Calculated properties

| crystal | symmetry | case | measured | method | calculated bandgap energy [eV] |
|---|---|---|---|---|---|
| Pt | Fm-3m | (311) surface, 4.7 Å film | bulk Pt (Fm-3m): band gap = 0 eV (a metal, no gap) | HSE12s | 0.00 |
| Hf₂AsP | R3̄m | (101̄0)-oriented surface, film thickness 5.3 Å | - | HSE06 hybrid DFT | 0.00 |